MACE-MPA-0 (machine-learned potential) predicts that ZnCdO2 (space group P3m1) has an average volume per atom of 14.6 Å³/atom.

GGA-PBE gives ScInGa2Se6 (space group P-3m1) an average volume per atom of 25.7 Å³/atom.

As measured, GeSe (Pnma) has a volume of 22.57 Å³/atom (diffraction). MACE-MPA-0 (machine-learned potential) gives cubic germanium(II) selenide an average volume per atom of 22.7 Å³/atom.

MACE-MPA-0 (machine-learned potential) gives Ga2In4P3As3 (space group Cm) (under uniaxial strain of -2.25% in the [001] direction) an average volume per atom of 25.9 Å³/atom.

PET-OMat-S (machine-learned potential) predicts that AlGaAs2 (space group C2) has an average volume per atom of 23.7 Å³/atom.

In the lab, Zn2CaSb2 (P-3m1) at ambient pressure shows a volume of 25.50 Å³/atom (diffraction). PET-OMat-S (machine-learned potential) predicts that Zn2CaSb2 (space group P-3m1) (under 2 GPa) has an average volume per atom of 25.1 Å³/atom.

PET-OMat-S (machine-learned potential) predicts that NbTaO5 (space group Pmn21) has an average volume per atom of 14.4 Å³/atom.

GGA-PBE gives Ga2NaLi2 (space group I4/mmm) an average volume per atom of 22.0 Å³/atom.

CHGNet 0.3.0 (machine-learned potential) predicts that VHfCSi (space group R3m) (under 5 GPa) has an average volume per atom of 13.2 Å³/atom.

PET-OMat-S (machine-learned potential) gives Mo2Ta2GeSi7 (space group Imm2) an average volume per atom of 14.4 Å³/atom.

GGA-PBE predicts that VHfSi2 (space group Cmmm) has an average volume per atom of 15.2 Å³/atom.

Measurements on unstrained AlN (P63mc) find a volume of 10.43 Å³/atom (diffraction). MACE-MPA-0 (machine-learned potential) predicts that AlN (space group Fm-3m) (-2% biaxial strain in the (111) plane) has an average volume per atom of 8.0 Å³/atom.

When unstrained TlSr (Pm-3m) is measured, the volume is 32.58 Å³/atom (diffraction). GGA-PBE predicts that TlSr (space group Pm-3m) (under biaxial strain of +1.2% in the (001) plane) has an average volume per atom of 35.7 Å³/atom.

When Si (Fd-3m) is measured, the volume is 20.02 Å³/atom (diffraction). EDIP (force field) gives c-elemental silicon an average volume per atom of 20.0 Å³/atom.

GGA-PBEsol predicts that Al2GaInO6 (space group Pm) has an average volume per atom of 10.8 Å³/atom.

MACE-MPA-0 (machine-learned potential) gives TaNb2VO8 (space group P2/m) (under uniaxial strain of -1% in the [100] direction) an average volume per atom of 12.1 Å³/atom.

EAM (force field) predicts that Ni6PdFe (space group P4/mmm) has an average volume per atom of 11.5 Å³/atom.

r²SCAN gives CsCl-type CoSi (space group Pm-3m) an average volume per atom of 10.5 Å³/atom.

In experiments on MoP (P-6m2), the volume is 14.35 Å³/atom (diffraction). PET-OMat-S (machine-learned potential) predicts that molybdenum monophosphide (space group P-6m2) has an average volume per atom of 14.5 Å³/atom.

When unstrained RuAl (Pm-3m) is measured, the volume is 13.39 Å³/atom (diffraction). DFT-LDA predicts that CsCl-type ruthenium monoaluminide (under biaxial strain of +1% in the (111) plane) has an average volume per atom of 13.1 Å³/atom.

CHGNet 0.3.0 (machine-learned potential) gives MgCd3Sn4O8 (space group P3m1) an average volume per atom of 17.1 Å³/atom.

r²SCAN gives Cd4SeTe3 (space group Pmm2) (under biaxial strain of -3% in the (100) plane) an average volume per atom of 32.5 Å³/atom.

When InAs (F-43m) is measured, the volume is 27.79 Å³/atom (diffraction). revPBE gives rock-salt indium monoarsenide an average volume per atom of 24.8 Å³/atom.

GGA-PBEsol gives Ni4Pd2PtCo (space group P4mm) an average volume per atom of 12.1 Å³/atom.